Calculated properties

Calculations on CaMg2N2 (space group P-3m1) with PBE+D3 yield a mean atomic volume of 13 Å^3/atom.

Calculations on Heusler LiAg2Sn (space group Fm-3m) with DFT (PBEsol) yield an incompressibility of 75 GPa.

With PBE0@PBE, we obtain for antifluorite Li2O a calculated direct band gap of 7.794 eV.

With DFT (PBEsol), we obtain for BaMg2BiAs (space group C2/m) a Voigt–Reuss–Hill shear modulus of 27.84 GPa, a Young's modulus (Voigt–Reuss–Hill average) of 68.15 GPa, a highest phonon frequency at q = 0 for the cell used in the calculation of 274.0 cm^-1, an E_mix (ref. BaMg2Bi2 and BaMg2As2, both P-3m1) of 23.14 meV per atom, a Hill-averaged Poisson ratio of 0.224 and a longitudinal acoustic velocity (polycrystalline average) of 3.859 km/s.

Calculations on Al3 Pt2 (space group P-3m1) (at 10 GPa) with DFT (PBEsol) yield a volume strain ε_V of -5.214 %.

Calculations on B2 LiAg with LDA (VWN) yield a DOS within ~0.2 eV of E_F of 0.304 states/eV per atom.

With DFT (LDA), we obtain for IrNi (space group P-3m1) a DOS within ~0.2 eV of E_F of 1.566 states/eV per atom, an avg. Fermi velocity v_F of 2.739 10⁵ m/s, a DOS spin polarization near E_F of -3.46 % and a highest spin magnetic moment among all atomic sites of 0.045 Bohr magnetons.

With GW (G₀W₀@PBE), we obtain for Ba1 C1 O3 (space group R3m) (+1.5% uniaxial strain along [0001]) a calculated electronic band gap of 7.0 eV.

Calculations on HfVB2 (space group P4/mmm) with DFT (r2SCAN) yield an elastic tensor component C13 of 67.54 GPa, an elastic tensor component C33 of 450.5 GPa, an elastic tensor component C44 of 89.88 GPa, a Hill-averaged Poisson ratio of 0.243, a longitudinal acoustic velocity (polycrystalline average) of 6.329 km/s and a polycrystalline shear wave velocity of 3.686 km/s.

With DFT (PBEsol), we obtain for B2 YZn (space group Pm-3m) (+1.5% uniaxial strain along [001]) (remark: without LO-TO splitting) a highest phonon wavenumber at q = 0 (without LO–TO splitting) of 147 cm^-1.

Calculations on Pb2CdS2Se (space group P-3m1) with PET-OMAD-S (machine-learned potential) (remark: without LO-TO splitting) yield a highest phonon wavenumber at q = 0 (without LO–TO splitting) of 225 cm^-1.

Calculations on Ga1 In1 N2 (space group R-3m) with DFT (PBEsol) yield a calculated electronic band gap of 0.5 eV. When In0.5Ga0.5N (alloy, wurtzite, P63mc) is measured, the band gap is 1.75 eV (film, 295 K, optical absorption).

Calculations on InAlSi (space group F-43m) with DFT (r2SCAN) yield a DOS within ~0.2 eV of E_F of 0.229 states/eV per atom and an avg. Fermi velocity v_F of 9.875 10⁵ m/s.

With DFT (PBEsol), we obtain for N2 Nb1 Ta1 (space group P4/mmm) an E_f of -1.1 eV per atom.

With r²SCAN+rVV10, we obtain for In3 La1 (space group Pm-3m) a DOS within ~0.2 eV of E_F of 0.512 states/eV per atom.

Calculations on wurtzite ZnO (space group P63mc) (+3.6% biaxial strain in the (0001) plane) with DFT (PBEsol) yield a Voigt–Reuss–Hill shear modulus of 40.45 GPa, a Young's modulus (Voigt–Reuss–Hill average) of 109.3 GPa, an elastic tensor component C11 of 191.2 GPa, an elastic tensor component C12 of 105.7 GPa and an elastic tensor component C13 of 95.52 GPa. In experiments on unstrained ZnO (P63mc), the C11 is 207 GPa (300 K) and the C13 is 105.1 GPa (single crystal). In experiments on unstrained ZnO (wurtzite, P63mc), the Young's modulus is 126 GPa (single crystal, average computed from measured stiffnesses). In experiments on unstrained ZnO (zincite, P63mc), the shear modulus is 44.2 GPa (polycrystal, 298 K, 99% dense, ultrasonic interferometry) and the C12 is 121.1 GPa (single crystal, 298 K).

With DFT (LDA), we obtain for C1 N1 Nb1 V1 (space group R3m) (on the lattice of TiNbCN) a calculated electronic band gap of 0.0 eV.

With DFT (PBEsol), we obtain for AgSn2 (space group Fm-3m) a direction-averaged Drude plasma frequency of 8.341 eV and a product of resistivity and electron mean free path, averaged over directions of 8.653 10⁻¹⁶ Ω m².

Calculations on Be1 Li1 P1 (space group P4/nmm) with PET-OMAD-S (machine-learned potential) yield a Voigt–Reuss–Hill shear modulus of 45.64 GPa, a Young's modulus (Voigt–Reuss–Hill average) of 108.7 GPa, an elastic tensor component C11 of 158.6 GPa, an elastic tensor component C12 of 12.47 GPa, an elastic tensor component C13 of 17.53 GPa and an elastic tensor component C33 of 119.3 GPa.

Calculations on Al2 Ge2 La1 (space group P-3m1) with DFT (r2SCAN) yield a ρ × λ parallel to the c axis of 74.84 10⁻¹⁶ Ω m².

With PET-OMAD-S (machine-learned potential), we obtain for Sc2AlN3 (space group I4/mmm) (+3% uniaxial strain along [001]) a mean atomic volume of 10 Å^3/atom.

Calculations on Ag1 C1 N1 O1 (space group R3m) (on the lattice of NaNCO) with DFT (LDA) yield an effective mass of electrons of 0.63 m₀.

With DFT (PBEsol), we obtain for Cu2O (space group Pn-3m) (-1% biaxial strain in the (001) plane) a lowest zone-center optical phonon frequency (negative if imaginary) of 64.58 cm^-1.

With DFT (r2SCAN), we obtain for Si1 W1 (space group Pm-3m) a DOS within ~0.2 eV of E_F of 1.060 states/eV per atom, an avg. Fermi velocity v_F of 4.826 10⁵ m/s, a direction-averaged Drude plasma frequency of 8.187 eV and a product of resistivity and electron mean free path, averaged over directions of 4.521 10⁻¹⁶ Ω m².